C6H8O4Zn (P2/c): theory against experiment

Volume. In the lab it is 9.40 Å³/atom (123 K, diffraction). Calculations give 9.04 Å³/atom with r2SCAN+rVV10.